First-principles data

r2SCANh gives silicon on the oxygen site (Si_O) in Li2O (space group Fm-3m) (substitution level 1/16) (remark: doubtful) a theoretical max. energy gap near EF of 1.919 eV. When undoped Li2O (Fm-3m) is measured, the optical gap is 6.6 eV (optical absorption).